formula	symmetry	case	functional	calculated direct band gap [eV]	observed
LaBi2O4Br	P4/mmm	-	hybrid DFT (HSE06)	2.870	-
Cd2Hg2Se3Te	P3m1	-	hybrid DFT (HSE06)	0.285	-
ordered In0.5Al0.5P	P-4m2	-	GW (G0W0 from r2SCAN)	2.597	In0.5Al0.5P (alloy, F-43m): smallest direct gap 2.69 eV (film, 5 K)
Hf2SnSe6	P-3m1	+0.5% biaxial strain in the (0001) plane	MGGAC	1.886	-